Simulation summary

Compound & Symmetry & Functional & Remark & Result & experiment \\
\hline
AuB6N4 & P-3 & r2SCAN & - & density 4.73 g/cm³; energy above competing phases 126 meV/atom; cohesive energy 6.31 eV/atom; states at Fermi level 0.07 per eV per atom & - \\
NaMoO2 & R-3m & r2SCAN & - & magnetic moment 0.0 μB per atom & - \\
PbZrO4 & Cmmm & r2SCAN & - & shear modulus 75 GPa; Young's modulus 197 GPa & - \\
monoclinic InGaO3 & - & HSE06 with spin-orbit coupling where it matters, at 300 K & - & density-of-states mass of the electrons in HSE06 0.26 mₑ & - \\
In2(CN2)3 & R-3c & r2SCAN & - & magnetic moment 0.0 μB per atom & - \\
AcAl2 (111) surface & Fd-3m & r2SCAN & - & surface energy 1.0 J/m² & - \\
NaLiCa2Mn2V4(PO4)6 & P1 & r²SCAN+U & - & shear modulus 45 GPa; Young's modulus 118 GPa & - \\
tantalum dioxyfluoride & P3121 & r2SCAN & - & volume 15 Å³ per atom & - \\
AgCd4Al(BF4)4F10 & P-1 & r²SCAN+rVV10 & - & volume 12 Å³ per atom & - \\
Ag2GeS3 & Cmc21 & r²SCAN+rVV10 & - & volume 22 Å³ per atom & volume = 22.06 Å³/atom (diffraction) \\
LaNi & Cmcm & r2SCAN & - & volume 23 Å³ per atom & - \\
V13S25 & P-3 & r2SCAN & - & density 3.50 g/cm³; energy above competing phases 24 meV/atom; cohesive energy 4.59 eV/atom & - \\
La2PbBi & R-3m & r²SCAN+rVV10 & - & volume 36 Å³ per atom & - \\
CsTiTa2S6 (0001) surface & P-62m & r2SCAN & - & surface energy 0.2 J/m² & - \\
Zr15WO9N16 & R3 & r²SCAN, Reuss's bound at 300 K & - & Reuss bulk modulus at 300 K by r2SCAN 189.3 GPa & - \\
CuSe2O6 & Cc & r²SCAN+U+rVV10 & the magnetic order is undecided & magnetic moment 0.1 μB per atom & - \\